Calculated properties

* Na2In2GeSe6 in Cc: HSEsol lattice parameter along the a axis 12.582 Å, cell parameter along the b axis 8.226 Å, length of lattice vector c 12.790 Å, interaxial angle β 108.48 deg
* Tl2Cu2SnS4 in Ibam: vdW-DF-cx atomic volume 22.1 Å^3/atom [experiment: volume = 22.58 Å³/atom (175 K, diffraction)]
* double perovskite Ba2GdNbO6 in I4/m: DFT (r2SCAN) total magnetic moment per atom 0.70 Bohr magnetons per atom
* hexagonal Sc3In in P63/mmc: PBE+D3 atomic volume 22.2 Å^3/atom [experiment: volume = 23.13 Å³/atom (diffraction)]
* monoclinic MoO2: revPBE+D3 total magnetic moment per atom 0.00 Bohr magnetons per atom
* SrMn2As2 in P-3m1: r²SCAN+D4 (remark: in its own antiferromagnetic order) total magnetic moment per atom 0.00 Bohr magnetons per atom
* stibnite (Sb2S3): DFT (r2SCAN) (remark: the highest polar mode's) Γ-point TO mode frequency 347 cm^-1
* Co2FeSi in Fm-3m: BLYP atomic volume 11.6 Å^3/atom
* CsCl-type TlBr in Pm-3m: vdW-DF-cx lattice parameter along the a axis 3.930 Å [experiment: a = 3.97 Å (cubic)]
* chalcopyrite CuInTe2: DFT (r2SCAN) cohesive energy per atom 3.07 eV/atom [experiment: cohesive energy = 2.78 eV per atom (mass spectrometry)]
* BeAl2O4 in Pnma: PBE0 c33 533 GPa, c44 149 GPa, c66 147 GPa
* spinel ZnCr2Se4: hybrid DFT (HSE06) lattice parameter along the a axis 10.551 Å [experiment: a = 10.443 Å (cubic)]
* KYbSiS4 in P21: revPBE+D3 lattice parameter along the a axis 6.319 Å, cell parameter along the b axis 6.360 Å, length of lattice vector c 8.572 Å, interaxial angle β 109.14 deg [experiment: a = 6.316, b = 6.557, c = 8.571 Å (single crystal, 298 K, single-crystal X-ray diffraction, on the paper's own axes)]
* SrSeO4 in P21/c, on the r2SCAN structure: HISS calculated Eg (direct) 7.10 eV
* ilmenite (FeTiO3): DFT (r2SCAN) formation energy per atom -2.54 eV/atom [experiment: formation enthalpy = -1233.3 kJ/mol (ilmenite, 298 K)]
* YbIn3 in Pm-3m: DFT (PBE) lattice parameter along the a axis 4.668 Å [experiment: a = 4.611 Å (diffraction)]
* α-BiNbO4: B3LYP ε_inf 4.98
* fluorite-type AuIn2: r²SCAN+D3 longitudinal sound speed cl 3.23 km/s, transverse sound velocity vt 1.52 km/s, Debye temperature θD 178 K [experiment: Debye temperature = 187 K (CaF2 type, calorimetric, extrapolated to 0 K)]
* tetragonal CsPb2Br5 in I4/mcm: r²SCAN+rVV10 c33 20.4 GPa, c44 11.4 GPa, c66 18.2 GPa
* BaSi2O5 in Pnma: DFT (PBEsol) calculated band gap 4.84 eV
* LiEuPSe4 in Ama2: LAK total magnetic moment per atom 1.00 Bohr magnetons per atom
* η′-Cu6Sn5: DFT-LDA c33 163 GPa, c44 40.1 GPa, c66 47.4 GPa
* CdO in Fm-3m: hybrid DFT (HSE06) atomic volume 13.0 Å^3/atom [experiment: volume = 12.94 Å³/atom (diffraction)]
* HoB2 in P6/mmm: PET-OMat (a learned potential that was trained on PBE), at its own relaxed structure and not DFT's atomic volume 11.9 Å^3/atom [experiment: volume = 11.85 Å³/atom (diffraction)]
* forsterite (Mg2SiO4) in Pnma: rVV10 calculated band gap 4.50 eV [experiment: band gap = 8.7 eV (forsterite, 300 K, normal-incidence specular reflectance)]
* half-Heusler ZrCoSb in F-43m: r²SCANh rigidity modulus μ of the isotropic aggregate 90.5 GPa, effective isotropic Young modulus Y 226 GPa, isotropic Poisson's ratio 0.252, c11 307 GPa, c12 74.5 GPa, c13 74.5 GPa [experiment: Young's modulus = 207 GPa (half-Heusler, polycrystal, PEM)]
* delafossite CuAlO2 in R-3m: DFT (r2SCAN) ε_inf 5.25 [experiment: electronic permittivity = 3.6 (single crystal, along c, refractive index from interference fringes)]
* CdCl2-type NiI2 in R-3m: PBE+U calculated Eg (direct) 1.62 eV [experiment: NiI2 (P-3m1): band gap = 2.03 eV (film, 1 layer, 2 K, scanning tunnelling spectroscopy)]
* Cs2ZnSn3Se8 in P2_12_12_1: SCAN lattice parameter along the a axis 7.884 Å, cell parameter along the b axis 13.015 Å, length of lattice vector c 18.654 Å [experiment: a = 7.815, b = 12.653, c = 18.375 Å (293 K, diffraction, on the paper's own axes)]
* Fe3Al2Si3O12 in Ia-3d: HSEsol bulk elastic modulus 187 GPa [experiment: bulk modulus = 180 GPa (almandine garnet, adiabatic)]
* Fe3Al2Si4 in Cmcm: vdW-DF2 lattice parameter along the a axis 3.689 Å, cell parameter along the b axis 12.475 Å, length of lattice vector c 10.312 Å [experiment: a = 3.669, b = 12.385, c = 10.147 Å (293 K, diffraction, on the paper's own axes)]
* Ta2NiS5 in Cmcm: r²SCAN+D3 formation energy per atom -1.06 eV/atom